Calculated properties

Ba2SrZr3O9 (barium strontium zirconium oxide) (No. 65) | MACE-MPA-0 (machine-learned potential) | lowest zone-centre optic mode frequency (negative when imaginary): -65.92 cm-1
ZnO (zinc oxide) (No. 136), +1% (001) biaxial strain | GGA-PBE | lattice constant a: 5.679 angstrom | c-axis length: 3.256 angstrom | mass density: 5.149 g/cc | mean distance to the closest neighbouring atom: 1.977 angstrom | smallest first-neighbour distance of zinc: 1.977 angstrom | distance from zinc to the furthest atom in its first coordination sphere: 2.046 angstrom [lab value: unstrained ZnO (zincite, P63mc): density 5.67 g/cm³]
Ga2STe (No. 166) | GGA-PBE | volume per atom: 22.6 Å3/atom
graphite (C) (No. 194), -2.4% (0001) biaxial strain | rev-vdW-DF2 | volume per atom: 8.3 Å3/atom [lab value: unstrained C (P63/mmc): volume 8.82 Å³/atom (diffraction)]
ScVGe4 (scandium vanadium germanide) (No. 22) | DFT-LDA | density of states within about 0.2 eV of the Fermi energy: 0.454 states/eV per atom
SnWSe4 (P2/m), at 3 GPa | rev-vdW-DF2 | b lattice parameter: 3.524 angstrom | c-axis length: 6.873 angstrom | mass density: 7.631 g/cc | mean distance to the closest neighbouring atom: 2.564 angstrom | smallest first-neighbour distance of tin: 2.768 angstrom | distance from tin to the furthest atom in its first coordination sphere: 2.786 angstrom
Cu2WS4 (copper tungsten sulfide), atomically thin sheet, +2% in-plane biaxial strain | r²SCAN (remark: doubtful) | lowest zone-centre optic mode frequency (negative when imaginary): 98.83 cm-1
KMgBiH6 (potassium magnesium bismuth hydride) (No. 156) | r²SCAN | average electron effective mass: 0.77 m_0
GeBi2Sb2Se7 (P-3m1) | rev-vdW-DF2 | mass density: 6.579 g/cc | mean distance to the closest neighbouring atom: 2.864 angstrom | lattice constant a: 4.094 angstrom | c-axis length: 22.38 angstrom | mean first-shell distance at the Se site: 2.926 angstrom
AgAlS2 (P3m1), +2% uniaxial strain along [1-100], other dimensions held | AM05 (remark: doubtful) | hole eff. mass (directional harmonic avg.): 0.806 m_0
Lu-Sc-Cd compound Lu2ScCd9 (No. 164) | PET-MAD-S 1.6 (machine-learned potential) | arithmetic mean of the Voigt and Reuss shear moduli: 23.19 GPa | VRH-averaged elastic modulus E: 61.79 GPa | C11: 102.7 GPa | C12: 45.09 GPa | C13: 36.93 GPa | C33: 109.9 GPa
RbNbS3 (Amm2) | GGA-PBEsol | volume per atom: 23.5 Å3/atom
ReSSe (No. 160) | rev-vdW-DF2 | C13: 32.42 GPa | C33: 53.57 GPa | C44: 12.43 GPa
Mo2SeTe7W2 (No. 6) | rev-vdW-DF2 | lattice constant a: 6.070 angstrom | b lattice parameter: 3.508 angstrom | c-axis length: 14.01 angstrom | mass density: 8.530 g/cc | mean distance to the closest neighbouring atom: 2.686 angstrom | conventional-cell β: 90.07 degrees
Nb-Ni-Ga compound NbNi9Ga2 (No. 123), -2% (001) biaxial strain | PET-OMat-S (machine-learned potential) | volume per atom: 11.5 Å3/atom
WReO6 (tungsten rhenium oxide) (No. 139) | GGA-PBEsol | configurational energy (P4/mbm ordering taken as zero): -2.941 meV per atom
CFK3O3 (No. 167), -2% (10-10) biaxial strain | GGA-PBE | volume per atom: 16.6 Å3/atom [lab value: unstrained CFK3O3 (R-3c): volume 16.27 Å³/atom (diffraction)]
PbHfO3 (lead hafnium oxide) (No. 38), +2.4% (100) biaxial strain | r²SCAN | volume per atom: 14.6 Å3/atom [lab value: unstrained PbHfO3 (Pbam): volume 13.97 Å³/atom (diffraction)]
GeTe (No. 194) | MACE-MPA-0 (machine-learned potential) (remark: doubtful: it includes the strain energy of another functional's geometry) | energy difference ΔE vs. the rock salt (B1) structure: 29.92 meV per atom
AsMg3P (No. 67), +2.4% strain applied along the [001] axis | GGA-PBEsol | lattice constant a: 8.423 angstrom | b lattice parameter: 8.653 angstrom | c-axis length: 6.215 angstrom | mass density: 2.622 g/cc | mean distance to the closest neighbouring atom: 2.616 angstrom | smallest first-neighbour distance of magnesium: 2.593 angstrom
NiS (Fm-3m), -0.5% biaxial strain in the (001) plane | r²SCAN | volume per atom: 12.9 Å3/atom [lab value: unstrained NiS (R3m): volume 14.02 Å³/atom (diffraction)]
As2Te3 (No. 12), -0.8% strain applied along the [100] axis | PBE+D3(BJ) | volume per atom: 27.3 Å3/atom [lab value: unstrained As2Te3 (C2/m): volume 28.25 Å³/atom (diffraction)]
RuPtS4 (ruthenium platinum sulfide) (No. 65) | GGA-PBEsol | density of states within about 0.2 eV of the Fermi energy: 0.898 states/eV per atom
AlGaNP (No. 160) | PET-OMAD-S (machine-learned potential) (remark: doubtful: it includes the strain energy of another functional's geometry) | ΔE_f: -0.42 eV atom⁻¹